Within MACE-MPA-0 (machine-learned potential), tetragonal Ba2HfPbO6 in P4/mmm, tetragonal (remark: without LO-TO splitting) is found to have a highest-frequency Γ mode without LO–TO splitting of 681 cm^-1.
Within r2SCAN+rVV10, AgMgBO3 in P63/mmc (remark: without LO-TO splitting) is found to have a highest-frequency Γ mode without LO–TO splitting of 1227 cm^-1.
Within vdW-DF-cx, hexagonal CaAuAs in P6_3/mmc, hexagonal ((10-10) in-plane biaxial strain of -1%) (remark: without LO-TO splitting) is found to have a highest-frequency Γ mode without LO–TO splitting of 233 cm^-1.
Within PET-OMat-S (machine-learned potential), hexagonal Ta2TiN3 in P-6, hexagonal (remark: without LO-TO splitting) is found to have a highest-frequency Γ mode without LO–TO splitting of 668 cm^-1.
Within PET-OMat-S (machine-learned potential), tetragonal SnAl7 in P4/mmm, tetragonal (remark: without LO-TO splitting) is found to have a highest-frequency Γ mode without LO–TO splitting of 283 cm^-1.
Within vdW-DF-cx, cubic Li3La in Fm-3m, cubic (remark: without LO-TO splitting) is found to have a highest-frequency Γ mode without LO–TO splitting of 295 cm^-1.
cubic OsGe in P2_13, cubic was studied in PET-OMAD-S+D3(BJ) (machine-learned potential) (remark: without LO-TO splitting), where its highest-frequency Γ mode without LO–TO splitting equals 311 cm^-1.
L12 zirconium trialuminide was studied in MACE-MPA-0 (machine-learned potential) (remark: without LO-TO splitting), where its highest-frequency Γ mode without LO–TO splitting equals 321 cm^-1.
As measured, unstrained AuAgTe4 (P2/c) has a highest zone-centre phonon of 158 cm⁻¹ (300 K, polarized Raman). sylvanite (AuAgTe4) (-0.75% [010] uniaxial strain) was studied in PBEsol (remark: without LO-TO splitting), where its highest-frequency Γ mode without LO–TO splitting equals 168 cm^-1.
alpha-CdSO4 in Pmn21 (-1.5% biaxial strain in the (001) plane) was studied in PBE (remark: without LO-TO splitting), where its highest-frequency Γ mode without LO–TO splitting equals 1107 cm^-1.
Within rVV10, orthorhombic bismuthyl bromide (BiOBr) in Pnma, orthorhombic (remark: without LO-TO splitting) is found to have a highest-frequency Γ mode without LO–TO splitting of 451 cm^-1.
Within PBE, beta-Pd3Mg in Pm-3m (remark: without LO-TO splitting) is found to have a highest-frequency Γ mode without LO–TO splitting of 246 cm^-1.
Within SevenNet-l3i5 (machine-learned potential), trigonal Cu2InGaO4 in P-3m1, trigonal ([1-100], [0001] shear strain component = +2.25%) (remark: without LO-TO splitting) is found to have a highest-frequency Γ mode without LO–TO splitting of 692 cm^-1.
As measured, NiSi (Pnma) has a highest zone-centre phonon of 398 cm⁻¹ (film, Raman scattering at room temperature). Within MACE-MPA-0 (machine-learned potential), orthorhombic nickel monosilicide (NiSi) in Pmmn, orthorhombic (-1.2% [010] uniaxial strain) (remark: doubtful: it relaxed to a cell whose proportions differ from the given one's by over 8%; without LO-TO splitting) is found to have a highest-frequency Γ mode without LO–TO splitting of 345 cm^-1.
Within PET-MAD-S 1.6 (machine-learned potential), rhombohedral InBN2 in R3m, rhombohedral (remark: without LO-TO splitting) is found to have a highest-frequency Γ mode without LO–TO splitting of 1166 cm^-1.
Measurements on ZnGeN2 (Pna21) find a highest zone-centre phonon of 785.9 cm⁻¹ (single crystal, polarized micro-Raman). orthorhombic zinc germanium dinitride in Pna2_1, orthorhombic was studied in PBEsol (remark: without LO-TO splitting), where its highest-frequency Γ mode without LO–TO splitting equals 762 cm^-1.
Within PET-OMat-S (machine-learned potential), trigonal TiTaC in P3m1, trigonal (remark: without LO-TO splitting) is found to have a highest-frequency Γ mode without LO–TO splitting of 614 cm^-1.
Within GFN1-xTB (tight binding), SnGe in P63mc (remark: without LO-TO splitting) is found to have a highest-frequency Γ mode without LO–TO splitting of 237 cm^-1.
In the lab, InN (F-43m) shows a highest zone-centre phonon of 457 cm⁻¹ (film, Raman scattering). Within GFN1-xTB (tight binding), B1 indium(III) nitride (at 6 GPa) (remark: without LO-TO splitting) is found to have a highest-frequency Γ mode without LO–TO splitting of 280 cm^-1.
monoclinic FeNi3B3 in Cc, monoclinic was studied in SevenNet-l3i5 (machine-learned potential) (remark: without LO-TO splitting), where its highest-frequency Γ mode without LO–TO splitting equals 695 cm^-1.
OsSi in Pm-3m (+3% shear strain between [110] and [001]) was studied in PBEsol (remark: without LO-TO splitting), where its highest-frequency Γ mode without LO–TO splitting equals 286 cm^-1.
A sheet of ZrPtS4 was studied in PET-OMat-S (machine-learned potential) (remark: without LO-TO splitting), where its highest-frequency Γ mode without LO–TO splitting equals 325 cm^-1.
Within r2SCAN, L12 Pt3Sn in Pm-3m, cubic (remark: without LO-TO splitting) is found to have a highest-frequency Γ mode without LO–TO splitting of 171 cm^-1.
Within PET-MAD-S 1.6 (machine-learned potential), Hf3Si3N8 in Pm (remark: without LO-TO splitting) is found to have a highest-frequency Γ mode without LO–TO splitting of 1015 cm^-1.